crystal & space group & case & method & result & observed \\
\hline
ordered In0.2Ga0.8N & I-4 & Se at the N position (SeN) (next to 4 Ga), 1 in every 15 substituted & PBEsol+D3(BJ) & calculated width of the largest electronic gap close to EF 0.948 eV; calculated E_LUMO − E_HOMO 0.000 eV & In0.2Ga0.8N (alloy, P63mc): band gap 2.58 eV (film, 51 nm, band-edge photoluminescence peak) \\
alpha-nickel sulphide & - & - & DFT-PBE & cell parameter a 3.450 angstrom; lattice parameter c 5.191 angstrom; ρ 5.634 g/cm^3; mean nearest-neighbor separation 2.377 angstrom; closest atom–atom distance 2.377 angstrom & a = 3.439, c = 5.348 Å (NiAs type), density 5.5 g/cm³ (NiAs type) \\
pyrite-type magnesium difluoride (0 0 1) surface & - & thickness t = 9.9 Å & HSE06@PBE & IP 10.06 eV & - \\
naquite (iron monosilicide) & - & - & HSE03 & calculated width of the largest electronic gap close to EF 1.179 eV; calculated E_LUMO − E_HOMO 1.179 eV & band gap 0.06 eV (cubic, approximate, below 100 K; gap closes at higher temperature) \\
ordered Sn0.9Si0.1 & R3m & Al at the Sn position (AlSn) (site 1 of 9), dopant: Al, 11.1% & DFT-PBEsol & density of states N(E) averaged over approximately EF ± 0.4 eV 0.253 states/eV per atom & - \\
ordered Ge0.5Si0.5O2 (1 1 0) surface & C222_1 & thickness t = 15.0 Å & DFT (LDA) & CBM depth below vacuum 4.42 eV & - \\
NiPtGeSi (1 1 0) surface & P4mm & thickness t = 4.8 Å & PET-OMat-S (machine-learned potential) & specific surface energy 0.66 J m⁻² & - \\
ordered Hf0.75Zr0.25S0.25Se1.75 & Cm & - & PET-MAD-S 1.6+D3(BJ) (machine-learned potential) & V/N 24.9 Å³ per atom & - \\